Calculated properties

Formula, Symmetry, Case, Method, V/N [Å3/atom], lab value
Mg2SiS4, Pna21, without spin polarization, r2SCANh, 22.4, -
CaBe2GeSi, I4mm, no spin, r2SCAN, 15.5, -
CoLaO3, P-1, -, r2SCAN+U, 11.5, CoLaO3 (Pm-3m): volume 11.15 Å³/atom (diffraction)
TcV2O7, Cmmm, -, r2SCAN+U, 14.6, -
TiRh2Pd2, Cmmm, -, r2SCAN, 14.3, -
FeCrLu2Si4, Amm2, -, r2SCAN, 16.1, -
chalcopyrite SnMgP2, -, -, r2SCAN, 25.0, -
MoLiCsP2, I-4m2, -, HSE06, 24.5, -
Y3Eu3O2N4, P4/mmm, -, r2SCAN, 15.3, -
Fe2BS, P63/mmc, -, r2SCAN, 11.3, -
NiNa3O3, P-3m1, -, r2SCAN, 13.2, -
CuLuSe2, P-4n2, -, r2SCAN+D4, 21.8, -
MnZrF6, P63/mmc, -, r2SCAN+U, 17.5, -
CoLiPO4, Pc, -, r2SCAN+U, 11.7, "CoLiPO4 (Pnma): volume 10.15 Å³/atom (243 K, diffraction)"
Ba3Fe4WO12, P312, -, r2SCAN+U, 17.7, -
Ga4Ir2LiNa, P4/mmm, -, PBE, 15.0, -
TiBr3, P-1, -, r2SCAN+U+rVV10, 28.6, volume 27.89 Å³/atom (diffraction)
NaMn4HTe4, I-4, -, r2SCAN, 23.1, -
RbScSe2, R-3m, -, HSEsol, 26.7, -
MnLa2SiN4, P2221, -, r2SCAN, 14.2, -
SnK2O2F2, I4/mmm, -, r2SCAN+rVV10, 15.4, -
ZnAgI3, Cm, -, r2SCAN+rVV10, 34.6, -
TaO2F, Pmma, -, r2SCAN+rVV10, 14.9, -
LiPO2F2, Cc, -, PBE0, 13.4, -
NiP2, P21/c, -, r2SCAN, 14.0, NiP2 (C2/c): volume 14.50 Å³/atom (diffraction)
IrNa4O4, I4/m, -, r2SCAN, 13.2, -
Hg2Li2K4S5, Fmm2, -, r2SCAN+rVV10, 26.4, -
Mn3CuRbS4, Cmme, -, r2SCAN, 24.7, -
RaCaCO3F2, P63/mmc, -, PBEsol, 13.8, -
IrNa2Cs2O4, C2/m, -, r2SCAN, 18.3, -
LuAl2SbTe6, Pm, -, r2SCAN+D3, 32.7, -
NiTeSe, P213, -, r2SCAN, 19.4, -